First-principles data

Pb<sub>2</sub>Al<sub>2</sub>O<sub>5</sub> in Pbam was studied in r2SCAN, where its volume equals 14 Å³ per atom.

Fe19Ga3GeTe4 in Pmm2 was studied in r2SCAN, where its volume equals 15 Å³ per atom.

rhombohedral GeSe was studied in r2SCAN+D4, where its volume equals 23 Å³ per atom. Measurements on GeSe (Pnma) find a volume of 22.57 Å³/atom (diffraction).

Within r2SCAN, Ni<sub>2</sub>PtGa in Cmcm is found to have a volume of 12 Å³ per atom.

Within r2SCANh, YAgBi<sub>22</sub>Al<sub>8</sub>O<sub>48</sub> in Pm is found to have a volume of 15 Å³ per atom.

Ni<sub>3</sub>CoO<sub>4</sub> in Pm-3m was studied in r2SCAN+U, where its volume equals 9 Å³ per atom.

Within r2SCAN+U, Ba<sub>4</sub>CaLaFe<sub>6</sub>O<sub>16</sub> in P1 is found to have a volume of 14 Å³ per atom.

MgNi<sub>2</sub>Si<sub>2</sub> in I4/mmm was studied in r2SCAN, where its volume equals 14 Å³ per atom.

Within r2SCAN, ThMnNi<sub>4</sub> in Cmmm is found to have a volume of 14 Å³ per atom.

La2AuSb4 in P-4m2 was studied in r2SCAN, where its volume equals 29 Å³ per atom.

Within r2SCAN, W<sub>5</sub>Ge<sub>2</sub> in I4/mmm is found to have a volume of 15 Å³ per atom.

Within r2SCAN, TiAl<sub>12</sub> in Cmmm is found to have a volume of 16 Å³ per atom.

Within r2SCAN, CaSn3F12 in P1 is found to have a volume of 17 Å³ per atom.

Within r2SCAN, Li<sub>2</sub>ZnSnSe<sub>2</sub>S<sub>2</sub> in P2<sub>1</sub> is found to have a volume of 23 Å³ per atom.

Within r2SCAN, PdGaGe in F-43m is found to have a volume of 18 Å³ per atom.

Ti<sub>2</sub>CuAuSi<sub>2</sub> in Pmc2<sub>1</sub> was studied in r2SCAN, where its volume equals 15 Å³ per atom.

Ca9Ni8FeO18 in C2/m was studied in r2SCAN+U, where its volume equals 11 Å³ per atom.

CoNiSi<sub>2</sub> in P2<sub>1</sub> was studied in r2SCAN, where its volume equals 11 Å³ per atom.

CaZrP<sub>2</sub> in R-3m was studied in r2SCAN, where its volume equals 21 Å³ per atom.

Within r2SCAN, Y<sub>2</sub>NiSi<sub>3</sub> in Fddd is found to have a volume of 18 Å³ per atom.

ZrNb<sub>21</sub>S<sub>36</sub>F<sub>7</sub> in Cm (spin-restricted) was studied in r2SCAN+rVV10, where its volume equals 24 Å³ per atom.

UZrC2 in R-3m was studied in r2SCAN, where its volume equals 14 Å³ per atom.

Within r2SCAN, CmTi<sub>2</sub>O<sub>6</sub> in C2/m is found to have a volume of 12 Å³ per atom.

Within r2SCAN+rVV10, RbPb<sub>2</sub>BiSe<sub>4</sub> in Pmm2 is found to have a volume of 30 Å³ per atom.

Within r2SCAN+rVV10, Mg7Zn8AlOF31 in Cmm2 is found to have a volume of 11 Å³ per atom.

ordered Hf<sub>0.5</sub>Zr<sub>0.5</sub>Se<sub>1.5</sub>S<sub>0.5</sub> in P3m1 was studied in HSE06, where its volume equals 28 Å³ per atom.

Within r2SCAN, MnCoNiGe in P4/nmm is found to have a volume of 12 Å³ per atom.

SrSi<sub>4</sub>O<sub>9</sub> in P321 was studied in r2SCAN, where its volume equals 11 Å³ per atom.

Within r2SCAN+rVV10, As<sub>2</sub>O<sub>5</sub> in P2<sub>1</sub>/c is found to have a volume of 11 Å³ per atom. When As2O5 (P212121) is measured, the volume is 12.07 Å³/atom (diffraction).

NaYMgWO6 in P21 was studied in r2SCAN+U, where its volume equals 11 Å³ per atom.

Within r2SCAN+rVV10, CsIn<sub>4</sub>As<sub>3</sub>Se<sub>2</sub> in P4<sub>2</sub>/mmc is found to have a volume of 30 Å³ per atom.

Within r2SCAN+rVV10, FeAl2Te4 in R-3m is found to have a volume of 30 Å³ per atom.